According to r²SCAN+D4, LaSbN2I2 in Pmm2 has a calculated E_g of 0.00 eV.
At the r²SCAN+D3(BJ) level, H2O3Si2 in No. 148 (+1.2% uniaxial strain along [0001]) shows a calculated E_g of 6.92 eV.
At the GGA-PBE level, CN2Nb3Ru in No. 107 (at 2 GPa) shows a calculated E_g of 0.00 eV.
At the GGA-PBEsol level, ordered Ge0.5Si0.5O2 in No. 173 (at 9 GPa) shows a calculated E_g of 4.46 eV.
At the GW (G0W0@PBE) level, carbon in No. 206 shows a calculated E_g of 3.69 eV. As measured, C (phase not stated) has a band gap of 5.4 eV.
At the GGA-PBE level, a sheet of MoSeTe (+3.6% biaxial strain in its plane) shows a calculated E_g of 0.81 eV.
At the GGA-PBE level, β-GaHO2 in No. 31 shows a calculated E_g of 2.99 eV. In experiments on GaHO2 (α, Pnma), the optical gap is 5.27 eV (direct allowed transition, sol-gel dip-coated film on quartz, UV-VIS absorption).
At the r²SCAN level, manganese sulfide in No. 36 shows a calculated E_g of 2.12 eV.
At the GGA-PBE level, ilmenite-type manganese titanate shows a calculated E_g of 1.31 eV.
At the PBE+D3(BJ) level, Al2AsN in P4/mmm (-4.5% uniaxial strain along [100]) shows a calculated E_g of 0.00 eV.
At the GGA-PBE level, ordered Mg0.5Cd0.25Zn0.25S in No. 156 shows a calculated E_g of 2.01 eV.
According to PW91, copper chromium disulfide in No. 160 has a calculated E_g of 0.38 eV. Experiment gives CuCrS2 (R3m) a band gap of 0.83 eV (nanostructure, UV-vis-NIR absorption).
According to HSE06+D3(BJ)-ATM, O6Si2Ti in No. 5 (+1% biaxial strain in the (100) plane) has a calculated E_g of 6.08 eV.
According to HSE06@PBE, ordered Mg0.5Hg0.5Te in No. 160 has a calculated E_g of 1.00 eV.
According to HSE06@PBE, Mg5O6Zn in No. 12 (-1.2% uniaxial strain along [100]) has a calculated E_g of 5.53 eV.
According to PBE+D3(BJ), AlCl8Ta in No. 3 has a calculated E_g of 2.67 eV.
At the r²SCAN level, Fe2Mn in No. 164 (-1% biaxial strain in the (0001) plane) shows a calculated E_g of 0.00 eV.
According to HSE03, a sheet of ordered Mg0.5Zn0.5Br2 has a calculated E_g of 4.70 eV.
According to AM05, AsHLi4 in No. 88 (-0.75% uniaxial strain along [001]) has a calculated E_g of 0.92 eV.
At the rev-vdW-DF2 level, ordered Hf0.5Zr0.25Ti0.25Se2 in No. 164 (-1.2% biaxial strain in the (0001) plane) shows a calculated E_g of 0.00 eV.
According to PBE0@PBE, CdClGaS2 in No. 10 has a calculated E_g of 2.19 eV.
At the GW (G0W0@PBE) level, AlO3Y in No. 156 shows a calculated E_g of 4.67 eV.
According to GGA-PBEsol, GaAlAsSb in P3m1 (at 2 GPa) has a calculated E_g of 0.00 eV.
At the GGA-PBEsol level, Co3MoPt3Ti in No. 115 shows a calculated E_g of 0.00 eV.
At the GGA-PBE level, AuBS2 in No. 122 (on the lattice of AgBS2) shows a calculated E_g of 1.27 eV.
According to optB88-vdW, corundum-type indium oxide in No. 167 has a calculated E_g of 0.95 eV. Experiment gives it an optical gap of 3.7 eV (corundum (α)).
At the GGA-PBEsol level, O3Pb2Zn in No. 12 shows a calculated E_g of 1.79 eV.
At the LDA level, Br2CuLi in No. 115 (-1.5% biaxial strain in the (001) plane) shows a calculated E_g of 1.69 eV.
According to revTPSS, NbO8Rb3 in No. 121 (-1.5% biaxial strain in the (100) plane, other dimensions held) has a calculated E_g of 3.00 eV.
According to WC, ordered Ge0.4Si0.6 in No. 160 (+1.2% shear strain between [11-20] and [0001]) has a calculated E_g of 0.44 eV.
At the GGA-PBEsol level, ordered Si0.5Sn0.5 in No. 160 shows a calculated E_g of 0.00 eV.
At the RPBE level, O2PbSn in No. 99 (+1.5% uniaxial strain along [110], other dimensions held) shows a calculated E_g of 0.81 eV.